DFT results

compound	space group	case	functional	remark	result	experimental value
hexagonal Co$_{2}$Rh	P$\bar{6}$m2, no. 187	-	DFT-PBE	-	cell parameter a 2.619 angstrom; unit-cell edge length c 24.89 angstrom	-
rhombohedral ScSbSeTe$_{2}$	R3m, no. 160	sheet, 1-layer slab	PBE+D3(BJ)	-	E$_{form}$ -0.67 eV atom⁻¹	-
orthorhombic Sc$_{2}$YN$_{3}$	Cmcm, no. 63	-	DFT-PBE	-	average volume per atom 14.8 Å^3/atom	-
tetragonal KRbBrI	P4/mmm, no. 123	Ba atom occupying a Rb lattice site (Ba$_\text{Rb}$), Ba doping level: 12.5%	DFT-PBE	-	cell parameter a 5.022 angstrom; unit-cell edge length c 7.241 angstrom; doped-site bond distance d$_{avg}$, averaged over the 6 nearest neighbours 3.368 angstrom; relative change in volume per atom 1.885 %	-
trigonal PtK$_{2}$Si$_{2}$(11$\bar{2}$0)	P$\bar{3}$m1, no. 164	d$_{slab}$ = 11.5 Å	revPBE	doubtful: it includes the strain energy of another functional's geometry	γ$_{surf}$ 0.12 J/m^2	-
tetragonal InYN$_{2}$	P4/mmm, no. 123	-	rev-vdW-DF2	-	DOS within ~0.4 eV of E$_{F}$ 0.058 states/eV per atom	-
HfZrO4	I41/a	neutral Zr interstitial, 24-atom cell	DFT-PBEsol	-	largest host-atom relaxation distance 0.227 angstrom	-
orthorhombic W$_{2}$TaTi(010)	Cmm2, no. 35	d$_{slab}$ = 4.5 Å	DFT-r2SCAN	-	DOS within ~0.2 eV of E$_{F}$ 1.097 states/eV per atom	-
cubic SrF2	Fm-3m	(111) surface, 16.6 Å film	DFT-PBEsol	-	calculated direct band gap 6.591 eV	-
tetragonal MoWO$_{6}$	P4mm, no. 99	-	DFT-r2SCAN	-	E$_{form}$ -2.18 eV atom⁻¹	-
tetragonal Sn$_{3}$CuO$_{4}$	P4mm, no. 99	-	r2SCAN+rVV10	-	cell parameter a 3.803 angstrom; unit-cell edge length c 8.998 angstrom	-
monoclinic MoHfAs$_{4}$	Cm, no. 8	Zn atom occupying an As lattice site (Zn$_\text{As}$) (next to 3 As, 2 Hf and 3 Mo), on 1 of 24 sublattice sites	DFT-r2SCAN	-	substitutional energy 1.03 eV	-
Y3Si2I	P-3m1	(11-20) surface, 8.3 Å film	DFT-PBEsol	-	average nearest-neighbor distance 2.804 angstrom; distance between the top and bottom atomic planes of the slab 6.404 angstrom; minimum interatomic distance 2.673 angstrom	-
tetragonal Ti$_{2}$CN	I4$_{1}$/amd, no. 141	O atom occupying a N lattice site (O$_\text{N}$), on 1 of 8 sublattice sites	MACE-MPA-0 (machine-learned potential)	-	substitutional energy -1.92 eV	-
rock-salt SnSe	-	-	DFT-PBEsol	-	average volume per atom 26.2 Å^3/atom	volume 27.27 Å³/atom (diffraction)
chalcopyrite MgGeP$_{2}$	-	-	DFT-PBEsol	-	bulk modulus 69 GPa	-
cubic PtZrGe(110)	F$\bar{4}$3m, no. 216	d$_{slab}$ = 8.7 Å	DFT-PBE	doubtful: it includes the strain energy of another functional's geometry	γ$_{surf}$ 1.86 J/m^2	-
β-GaN(110)	-	d$_{slab}$ = 11.2 Å	Tersoff (force field)	-	γ$_{surf}$ 2.04 J/m^2	-
orthorhombic Ti$_{7}$HfSi$_{8}$	Fmmm, no. 69	neutral vacant Si site (Vac$_\text{Si}$) (site 2 of 2), 32 atoms per supercell, pure elements as reference	SCAN	doubtful: it includes the strain energy of another functional's geometry	formation energy E$_{f}$ 1.92 eV	-
TiNiSi2	P4/mmm	neutral Ti vacancy, 32-atom cell	DFT-PBEsol	-	DOS within ~0.4 eV of E$_{F}$ 0.511 states/eV per atom	-
molybdenite (MoS$_{2}$)	P6$_{3}$/mmc, no. 194	neutral S self-interstitial (S$_\text{i}$), S-rich limit, 24-atom supercell	DFT (LDA)	doubtful: it includes the strain energy of another functional's geometry	formation energy E$_{f}$ 1.78 eV	-
cubic InAgLi$_{2}$	F$\bar{4}$3m, no. 216	neutral antisite In on the Ag sublattice (In$_\text{Ag}$), cell size N$_{atoms}$ = 32	DFT-PBEsol	-	DOS within ~0.4 eV of E$_{F}$ 0.316 states/eV per atom	-
D022 Al$_{3}$V(100)	-	d$_{slab}$ = 5.7 Å	DFT-r2SCAN	-	γ$_{surf}$ 2.10 J/m^2	-
orthorhombic Ag$_{5}$PS$_{4}$Cl$_{2}$	Amm2, no. 38	-	DFT-PBEsol	-	cell parameter a 7.307 angstrom; unit-cell edge length b 11.10 angstrom; unit-cell edge length c 6.070 angstrom	a = 7.409, b = 11.143, c = 6.258 Å (diffraction, on the paper's own axes)